DFT results

C18H20N8O2Pd in P-1 / r2SCAN+rVV10 shifted to the HSE06 gap / principal refractive index at 589 nm (28° from a) 1.63 / refractive index for 589 nm light polarised at an angle of 4° to the b-axis 1.81 / refractive index at 589 nm at 30° to the c axis 1.90
WRuP in Pnma / r²SCAN / average QTAIM charge of W 0.94 e / average QTAIM charge of Ru -0.28 e / average QTAIM charge of P -0.66 e
indium(II) chloride in Pnna / r2SCAN+rVV10 shifted to the HSE06 gap / direct-transition absorption onset at α = 1 × 10⁴ cm⁻¹ 3.72 eV / computed absorption threshold measured from the band-gap energy 0.31 eV / direct-transition absorption onset at α = 10 × 10⁴ cm⁻¹ 3.85 eV / direct optical absorption coefficient α at λ = 589 nm 0.00 per μm / maximum theoretical PV efficiency for a 0.5-micrometer-thick absorber (direct absorption only) 0.7 %
LaAuGe in P63/mmc / r²SCAN / average volume per atom 24.0 Å³ per atom [measured: LaAuGe (P63mc): volume 23.45 Å³/atom (diffraction)]
NiPd3Cu6 in P21/m / r²SCAN / resistivity–mean free path product along the worst axis 16.0 ×10⁻¹⁶ Ω m²
Cs5AsS4Br2 in Amm2 / r2SCAN+rVV10 / magnitude of the Br quadrupole coupling constant 28.7 MHz / frequency of the uppermost Br NQR line 14.4 MHz
RbSm2CuSe4 in Cmcm / r2SCAN+rVV10 shifted to the HSE06 gap / refractive index for 589 nm light polarised parallel to the a-axis 2.76 / real part of the refractive index for E ∥ b at 589 nm 2.63 / index of refraction along c at a wavelength of 589 nm 2.83
LaRhPtSb2 in P4/nmm, antimony-121 Mössbauer spectra / r²SCAN / average isomer shift relative to InSb 0.92 mm/s
Ca5Au12Al2 in C2/m / r²SCAN / main component Vzz of the EFG tensor at Al 0.87 ×10²¹ V/m² / Al quadrupolar asymmetry parameter ηQ 0.28 / magnitude of the Al quadrupole coupling constant 3.10 MHz / frequency of the uppermost Al NQR line 0.916 MHz
VPd5 in Amm2 / r²SCAN / Bader volume averaged over V sites 10.2 Å³ / Bader volume averaged over Pd sites 15.6 Å³
hexagonal cobalt(II) selenide / r²SCAN / L* 79 / colour parameter a* -3 / b* coordinate in CIELAB colour space 11 / colour coordinate C* (CIELAB) 12
Sr4Sn2Se9 in Pbam / r2SCAN+rVV10 / E_f -1.47 eV per atom
MgAu3In in P21/m / r²SCAN / interband contribution to ε2 at 0.5 eV 79 / interband contribution to ε2 at 0.75 eV 49 / interband contribution to ε2 at 1 eV 35 / interband contribution to ε2 at 1.25 eV 33 / interband contribution to ε2 at 1.5 eV 30 / interband contribution to ε2 at 2 eV 16
kieserite-type MnSeO4·H2O / r2SCAN+U / O 2p PDOS per atom integrated over occupied states 5.0 / barycentre of the filled part of the O 2p band referenced to the valence band edge Ev -4.09 eV
MnZn2Ga in P4/mmm / r²SCAN / unscreened Drude plasma energy 6.87 eV / lowest bare plasma energy over all polarisations 6.73 eV / lowest plasmon excitation energy 14.69 eV / plasmonic FOM (−Re ε/Im ε) at 633 nm 0.33 / solar energy absorption of an opaque layer 36 % / visible light transmittance of a 10 nm film 27 %
La3IrAl3Si2 in P-62m / r²SCAN / shortest Ir–Al distance 2.71 Å / shortest Al–Si distance 2.92 Å / shortest La–Ir distance 3.00 Å
V7W2Mo2 in C2/m / r²SCAN / average volume per atom 14.2 Å³ per atom
BaAu2Bi2 in P4/nmm / r2SCAN+rVV10 / L* 77 / colour parameter a* 1 / b* coordinate in CIELAB colour space 5 / colour coordinate C* (CIELAB) 6
Ti2MnCoPt2Ga2 in P-4m2 / r²SCAN / shortest Ti–Co distance 2.63 Å / shortest Ti–Pt distance 2.63 Å / shortest Co–Ga distance 2.64 Å / shortest Pt–Ga distance 2.64 Å / shortest Mn–Ga distance 2.66 Å
NaLi3TiS4 in P-43m / r²SCAN / shortest Ti–S distance 2.25 Å / shortest Li–S distance 2.47 Å / shortest Na–S distance 2.86 Å
La2MgPd3Ga4 in P-4m2 / r²SCAN / plasma energy 4.21 eV / rms band velocity at the Fermi level 4.72 ×10⁵ m/s / ρ0λ product 13.9 ×10⁻¹⁶ Ω m² / minimum unscreened plasma frequency 2.63 eV / maximum plasma energy ħω_p 4.81 eV / ρ × λ (best axis) 10.8 ×10⁻¹⁶ Ω m²
Ag3GeBr2F6 in C2/m / r²SCAN / main component Vzz of the EFG tensor at Ge -2.23 ×10²¹ V/m² / Ge quadrupolar asymmetry parameter ηQ 0.59 / magnitude of the Ge quadrupole coupling constant 10.6 MHz / frequency of the uppermost Ge NQR line 1.71 MHz / main component Vzz of the EFG tensor at Br 22.5 ×10²¹ V/m² / Br quadrupolar asymmetry parameter ηQ 0.21
Sr6Ga2N in Fm-3m / r²SCAN / modulus of rigidity (G) 17.4 GPa / Young's modulus 42.6 GPa / Poisson's ratio (μ) 0.23 / D_calc 3.83 g/cm3 / inverse volume compressibility 25.8 GPa / A^U 0.62
TlAuCl2F2 in C2/c / r2SCAN+rVV10 / average volume per atom 22.4 Å³ per atom
Ag2Au7Ga2 in Immm / r²SCAN / plasma energy 5.92 eV / rms band velocity at the Fermi level 9.81 ×10⁵ m/s / ρ0λ product 14.5 ×10⁻¹⁶ Ω m² / minimum unscreened plasma frequency 5.42 eV / maximum plasma energy ħω_p 6.61 eV / ρ × λ (best axis) 12.4 ×10⁻¹⁶ Ω m²
Tl2SrSe2 in R-3m / HSE06 / computed minimum vertical gap between the valence and conduction bands 1.84 eV / computed band gap including spin-orbit coupling 1.60 eV / computed smallest direct gap including spin–orbit coupling (SOC) 1.60 eV
CsRbPb2F6 in Amm2 / r²SCAN / magnitude of the Rb quadrupole coupling constant 17.6 MHz / frequency of the uppermost Rb NQR line 8.81 MHz / main component Vzz of the EFG tensor at Pb -15.5 ×10²¹ V/m² / Pb quadrupolar asymmetry parameter ηQ 0.02
Sr4Fe3MoO12 in Im-3m / r2SCAN+U / CBM effective mass 0.53 m₀
MgSc3Hf2N6 in C2/m / r²SCAN / average volume per atom 11.3 Å³ per atom
Pd8ZnBi2 in C2/m / r²SCAN / reflectance (λ = 450 nm) 56 % / reflectance (λ = 550 nm) 59 % / reflectance (λ = 633 nm) 61 % / reflectance (λ = 650 nm) 61 %
Ba6As2I3Cl in C2/m / r2SCAN+rVV10 / plasma energy 2.91 eV / rms band velocity at the Fermi level 5.75 ×10⁵ m/s / ρ0λ product 34.0 ×10⁻¹⁶ Ω m² / minimum unscreened plasma frequency 2.78 eV / maximum plasma energy ħω_p 2.99 eV / ρ × λ (best axis) 32.7 ×10⁻¹⁶ Ω m²
Rh3CuAl4 in Pmmm / r²SCAN / real part of the dielectric function at 633 nm -7.6 / imaginary permittivity ε″ at 633 nm 15